Computed values

According to MACE-MPA-0 (machine-learned potential), HfNbO4 (I-4m2, #119) (at p = 12 GPa) has an average volume per atom of 12.7 Å³/atom.
At the DFT-PBEsol level, hexagonal AuLuGe (P6$_3$mc, no. 186) (uniaxially strained by +2% along [1-100]) shows an average volume per atom of 19.6 Å³/atom. In the lab, unstrained AuLuGe (P63mc) shows a volume of 19.68 Å³/atom (diffraction).
At the PET-OMAD-S (machine-learned potential) level, rhombohedral SnSiGe$_2$ (R3m, no. 160) (pressure: 1 GPa) shows an average volume per atom of 24.3 Å³/atom.
According to DFT-PBEsol, orthorhombic ZrGeO$_4$ (Cmmm, no. 65) (under biaxial strain of +1.5% in the (001) plane) has an average volume per atom of 11.4 Å³/atom. As measured, unstrained ZrGeO4 (I41/a) has a volume of 10.41 Å³/atom (diffraction).
According to SevenNet-l3i5 (machine-learned potential), tetragonal Sc$_2$Sr$_3$O$_6$ (I4/mmm, no. 139) (under biaxial strain of -1.2% in the (001) plane) has an average volume per atom of 15.2 Å³/atom.
At the MS-B86bl level, HfCu4Ga (F-43m) shows an average volume per atom of 13.5 Å³/atom.
According to DFT-r2SCAN, cubic Al$_4$PN$_3$ (Pm-3m, no. 221) has an average volume per atom of 10.4 Å³/atom.
At the r2SCAN+D3(BJ) level, InSiS3 (P-31m) (+1% biaxial strain in the (0001) plane) shows an average volume per atom of 22.1 Å³/atom.
According to PET-MAD-S 1.6 (machine-learned potential), CsRbK2Au2Sb2 (Pm) (biaxial ε_∥ = -1%, (001) plane) has an average volume per atom of 36.8 Å³/atom.
According to vdW-DF, monoclinic ZnCdCa$_2$Se$_2$S$_2$ (C2, no. 5) has an average volume per atom of 30.6 Å³/atom.
According to DFT-PBEsol, Hf2Zr3NbN6 (P-6m2) has an average volume per atom of 11.4 Å³/atom.
According to DFT-HSE06, cubic Sn$_3$Rh$_4$Nb$_4$Sb (P-43m, no. 215) (under biaxial strain of -1% in the (111) plane) has an average volume per atom of 19.1 Å³/atom.
According to DFT-HSE06, Sr4P3N (Cm) has an average volume per atom of 31.5 Å³/atom.
At the PET-OMAD-S (machine-learned potential) level, Pb4SSe2Te (R3m) shows an average volume per atom of 28.9 Å³/atom.
At the DFT-r2SCAN level, orthorhombic Ni$_2$Ru$_3$ (Cmmm, no. 65) shows an average volume per atom of 12.4 Å³/atom.
At the BEEF-vdW level, trigonal ZnSrO$_2$ (P3$_1$21, no. 152) shows an average volume per atom of 16.1 Å³/atom. Experiment gives ZnSrO2 (Pnma) a volume of 13.90 Å³/atom (diffraction).
At the PET-OMAD-S (machine-learned potential) level, tetragonal Al$_2$GaN$_3$ (I4/mmm, no. 139) shows an average volume per atom of 8.7 Å³/atom.
According to mBEEF, tetragonal In$_2$CdSiN$_4$ (I-42m, no. 121) (pressure: 10 GPa) has an average volume per atom of 12.9 Å³/atom.
At the r2SCAN+D3(BJ) level, La2Te2S (R-3m) shows an average volume per atom of 35.5 Å³/atom.
At the MACE-MPA-0 (machine-learned potential) level, InAsO4 (I-4) shows an average volume per atom of 20.5 Å³/atom.
According to SCAN+rVV10, monoclinic AgSbS (C2/m, no. 12) has an average volume per atom of 23.6 Å³/atom.
According to DFT-PBEsol, CrB-type NbB (Cmcm) (+4.5% biaxial strain in the (010) plane) has an average volume per atom of 12.0 Å³/atom. Experimentally, unstrained NbB (Cmcm) has a volume of 11.39 Å³/atom (diffraction).
According to HISS, AlB2-type CaSi2 (P6/mmm) (at 10 GPa) has an average volume per atom of 17.8 Å³/atom. In experiments on CaSi2 (P-3m1) at ambient pressure, the volume is 22.25 Å³/atom (diffraction).
According to DFT-r2SCAN, trigonal AlGa$_2$P$_2$As (P-3m1, no. 164) (pressure: 6 GPa) has an average volume per atom of 16.3 Å³/atom.